Cu2HgTiSSe3 (Cm) (+4.5% shear strain between [001] and [010]) was studied in PBEsol, where its lowest optical phonon frequency at Γ (imaginary shown as negative) equals 33.30 cm⁻¹.
Within rVV10, HfZrNbTe₆ (P3m1, #156) (under biaxial strain of +1.6% in the (0001) plane, other dimensions fixed) is found to have a N(E) within ~0.2 eV of E_F of 0.504 states/eV per atom, an energy relative to the unstrained structure of 4.191 meV atom⁻¹ and an average in-plane normal stress (+ tensile, − compressive) of 1.413 GPa.
Mg₂CdZn₂Se₅ (R3m, #160) was studied in PBEsol (remark: doubtful), where its one-third of the trace of the high-frequency dielectric tensor equals 6.372 and its direction-averaged n(0) equals 2.524.
Within HISS, spinel Mg₂GeO₄ (uniaxial [001] strain of +1.5%) is found to have a cell volume per atom of 9.9 Å3/atom. Experimentally, unstrained Mg2GeO4 (Fd-3m) has a volume of 10.01 Å³/atom (diffraction).
L12 FePd₃ (under biaxial strain of +4.5% in the (110) plane, other dimensions fixed) was studied in HSE06 (remark: without LO-TO splitting), where its highest optical phonon frequency at Γ equals 199 cm⁻¹.
NaLaVO₄ (P4/nmm, #129) was studied in PBEsol (remark: not the ground state), where its formation energy per atom equals -2.72 eV per atom.
rock-salt SiC (Fm-3m) was studied in PBEsol, where its cell volume per atom equals 8.2 Å3/atom. In the lab, SiC (24-layer polytype, R3m) shows a volume of 10.37 Å³/atom (diffraction).
CaPtN (P4/mmm, #123) was studied in PBEsol, where its elastic Debye temperature θ_D equals 344.6 K.
RbPdO6Br (P312) (on the lattice of CsPdO6Br) was studied in r2SCAN+D3(BJ)-ATM, where its theoretical energy band gap equals 1.94 eV.
S (Cmcm) (at 2 GPa) was studied in HSE06+D3, where its unit-cell parameter a equals 9.259 Å, its unit-cell parameter b equals 5.045 Å, its c lattice constant equals 3.783 Å, its theoretical density equals 2.410 g/cm3, its mean NN distance equals 1.858 Å and its shortest bond length from S to its first coordination sphere equals 1.858 Å. Experiment gives S (rhombic α, Fddd) at ambient pressure a density of 2.07 g/cm³ (293 K).
Within PBEsol, chalcopyrite AgGaS₂ (uniaxial [110] strain of +1.2%) is found to have a theoretical energy band gap of 0.93 eV. Experiment gives unstrained AgGaS2 (chalcopyrite, I-42d) a band gap of 2.7 eV (298 K).
ZnSi (P21/m) was studied in HSE06, where its theoretical energy band gap equals 0.00 eV.
YZrSnC (P-3m1, #164) (constrained to the ScZrSnC lattice) was studied in r2SCAN, where its c-axis ρ_e-ph at room temperature equals 285.9 μΩ cm.
NbCdI₄ (C2/m, #12) was studied in r2SCAN+D3(BJ), where its N(E) within ~0.2 eV of E_F equals 0.765 states/eV per atom.
Within r2SCAN, ZrTiN2 (P-3m1) is found to have a unit-cell parameter a of 3.064 Å, a c lattice constant of 10.63 Å, a theoretical density of 6.424 g/cm3 and a mean NN distance of 2.202 Å.
Within HSE06, Cd₄Co (I4/m, #87) is found to have a lowest optical phonon frequency at Γ (imaginary shown as negative) of 56.38 cm⁻¹.